Simulation summary

## PtIn14Ge6S28 (No. 2)
r2SCANh results
calculated VBM–CBM gap: 1.7 eV

## BaCu2O2 (No. 141)
DFT-HSE06 results
calculated VBM–CBM gap: 2.6 eV

## ordered InAs0.25P0.75 (No. 31)
DFT-HSE06 results
calculated VBM–CBM gap: 1.2 eV

## TlScSiS4 (No. 12)
DFT-HSE06 results
calculated VBM–CBM gap: 2.9 eV

## Ru2Si3 (No. 164)
DFT-HSE06 results
calculated VBM–CBM gap: 0.0 eV
measured: Ru2Si3 (Pbcn): band gap 0.84 eV (single crystal, photothermal deflection spectroscopy)

## Mg2SnSiAs4 (No. 82)
DFT-HSE06 results
calculated VBM–CBM gap: 1.9 eV

## BiScO4 (No. 13)
HSE06+D3 results
calculated VBM–CBM gap: 2.9 eV

## CdAl2SnAs4 (I-4)
DFT-HSE06 results
calculated VBM–CBM gap: 1.2 eV

## Ca3Sn2Se2S3 (No. 139)
r2SCAN+rVV10 results
calculated VBM–CBM gap: 0.1 eV

## TlAsO4 (No. 63)
DFT-HSE06 results
calculated VBM–CBM gap: 2.1 eV

## CsBe4As3 (No. 123)
DD-RSH-CAM with spin-orbit coupling results
calculated VBM–CBM gap: 1.1 eV

## Cd16PdTe16 (No. 217)
DFT-HSE06 results
calculated VBM–CBM gap: 1.2 eV

## KCa2W2ReO12 (C2/c)
DFT-r2SCAN results
calculated VBM–CBM gap: 3.5 eV

## LaZr3N5 (No. 63)
DFT-HSE06 results
calculated VBM–CBM gap: 1.0 eV

## Al2P2SeS7 (No. 81)
HSE06+D3 results
calculated VBM–CBM gap: 2.9 eV

## Sr2NF (No. 166)
DFT-HSE06 results
calculated VBM–CBM gap: 2.6 eV